Computed values

Formula	Space group	Case	Method	Remark	Result	measured
YbAgBi	P63mc	-	optB86b-vdW	doubtful	D(E) averaged from about 0.4 eV below to about 0.4 eV above E_F 0.119 states/eV per atom	-
CrIr5	Amm2, no. 38	-	HSE06 hybrid DFT	doubtful: it includes the strain energy of another functional's geometry	ΔH_f 0.11 eV/atom	-
LaBi2Sc3O9	Cm	-	r2SCAN meta-GGA	-	ρ 6.724 g/cc; nearest-neighbor distance averaged over all atoms 2.157 Å; lattice constant a 14.02 Å; lattice parameter b 3.413 Å; lattice parameter c 8.748 Å; conventional-cell β 99.66 deg	-
HfPtS3Se	-	P_{Se} center in a sheet, doped with 16.7% phosphorus	HSE06 hybrid DFT	doubtful	electron affinity 5.27 eV	-
PbSnS2	P3m1	-	DFT-LDA	-	D(E) averaged from about 0.4 eV below to about 0.4 eV above E_F 0.098 states/eV per atom	-
Zr2N2O	I4/mmm	-	GGA-PBEsol	-	shear modulus (VRH average) 38.80 GPa; Young's modulus (Voigt–Reuss–Hill average) 107.5 GPa; c11 189.7 GPa; c12 131.8 GPa; c13 127.6 GPa	-
MgCd2Hg2Te5(100) slab	Imm2, no. 44	t_film = 9.2 Å	HSE06 hybrid DFT	-	electron affinity 3.85 eV	-
SrPtGe3(100) slab	I4mm, no. 107	t_film = 9.0 Å	GGA-PBEsol	-	E_vac − E_F 4.05 eV	-
CaBe2Ge2-type SrPd2Sb2(100) slab	-	t_film = 11.6 Å	r2SCAN meta-GGA	-	nearest-neighbor distance averaged over all atoms 2.769 Å; extent of the slab's atomic coordinates along the surface normal 9.794 Å; closest atom–atom distance 2.584 Å	-
HgZnSe2(010) slab	Cm, no. 8	t_film = 8.3 Å	HSE06 hybrid DFT	-	electron affinity 4.19 eV	-
Co4CuSe8	F-43m	(001) surface, 4.9 Å film	HSE06 hybrid DFT	doubtful: it includes the strain energy of another functional's geometry	surface formation energy 0.71 J/m^2	-
Ba2AgCu	R3m	(11-20) surface, 4.6 Å film	AM05	-	D(E) averaged from about 0.2 eV below to about 0.2 eV above E_F 0.421 states/eV per atom	-
Hf2TaSSe5	-	V_{Se}⁰ center (site 1 of 5) in a sheet, 27-atom simulation cell, with respect to the elemental phases	HSE06 hybrid DFT	doubtful: it includes the strain energy of another functional's geometry	defect formation enthalpy ΔH_f 3.01 eV	-
YNp3H8	Pm-3m, no. 221	-	GGA-PBEsol	-	ρ 9.754 g/cc; nearest-neighbor distance averaged over all atoms 2.224 Å; lattice constant a 5.162 Å; mean nearest-neighbour (NN) distance of neptunium for a coordination number of 8 2.241 Å; mean nearest-neighbour (NN) distance of yttrium for a coordination number of 8 2.218 Å	-
Ag2ZnSiO4	Pc, no. 7	Ru_{Ag} center (site 2 of 2), doped with 12.5% ruthenium	r2SCAN meta-GGA	doubtful	maximum site-projected spin moment 2.229 μ_B	-
Zr2RuPt3Si4	P-4m2, no. 115	Ta_{Zr} center, 1 out of 8	HSE06 hybrid DFT	-	substitution energy 1.83 eV	-
Cu3Sn	Pm-3m, no. 221	-	r²SCAN+SOC	-	D(E) averaged from about 0.2 eV below to about 0.2 eV above E_F 0.265 states/eV per atom; average Fermi velocity 11.27 10⁵ m/s	-
Sr2MnPt3Si4	P-4m2, no. 115	Ga_{Si} center (site 3 of 3), doped with 25% gallium	TM	-	D(E) averaged from about 0.4 eV below to about 0.4 eV above E_F 0.522 states/eV per atom; degree of spin polarisation around E_F -6.04 %; net spin magnetic moment per cell 2.937 μ_B; maximum site-projected spin moment 3.276 μ_B	-
Fe7Ni2	P-3m1, no. 164	-	GGA-PBEsol	-	computed band gap 0.00 eV	-
cubic BAs(110) slab	-	t_film = 11.8 Å	HSE06@PBE	-	electron affinity 4.54 eV	-
RhNiSi4	R-3m, no. 166	-	r²SCAN+rVV10	-	D(E) averaged from about 0.2 eV below to about 0.2 eV above E_F 0.171 states/eV per atom	-
Sc3URe8	P3m1, no. 156	Re_{Sc}⁰ center (next to 12 Re, 1 Sc and 3 U), 36-atom simulation cell, with respect to the elemental phases	r2SCAN meta-GGA	doubtful: it includes the strain energy of another functional's geometry	defect formation enthalpy ΔH_f 2.49 eV	-
RbGaPH	P3m1, no. 156	-	r²SCAN+D3(BJ)	-	average volume per atom 20.9 Å³/atom	-
Ge2ZrF8	C2/m	-	r²SCAN-L	-	computed band gap 4.47 eV	-
Cs2NiCl5	I4mm, no. 107	-	PET-OMat-S (machine-learned potential)	-	bulk modulus B_0 10 GPa	-
NbO2	Cmcm	-	SevenNet-0 (machine-learned potential)	-	average volume per atom 14.1 Å³/atom	NbO2 (I41/a): volume = 11.72 Å³/atom (diffraction)
LaIrAl	P-62m, no. 189	-	PET-OMat-S (machine-learned potential)	-	lowest zone-center optical phonon frequency (negative if imaginary) 66.83 cm⁻¹	-
AgCu2TiS4	I-42m, no. 121	Se_{S} center, 1 out of 16	HSE06 hybrid DFT	-	substitution energy 0.14 eV	-
Ti2V2Mn(110) slab	I4/mmm, no. 139	t_film = 4.3 Å	r2SCAN meta-GGA	doubtful	surface formation energy 2.08 J/m^2	-
NaGeBiTe3	P3m1, no. 156	-	TPSSh	-	computed maximum gap around the Fermi energy 1.353 eV; computed electronic gap between occupied and empty levels 1.353 eV	-
Sr2CuNi3Sb4	P-4m2, no. 115	V_{Ni}⁰ center (5-fold site), 30 atoms per supercell	r2SCAN meta-GGA	-	mean radial displacement of the defect's first coordination shell (positive outward) 0.056 Å; maximum host-atom displacement 0.169 Å	-
wurtzite ZnS	P63mc	Pt substituting for Zn, 1 in 18	HISS	doubtful	computed maximum gap around the Fermi energy 1.883 eV	undoped ZnS (2H, P63mc): band gap = 3.91 eV (2 K, gap at Gamma)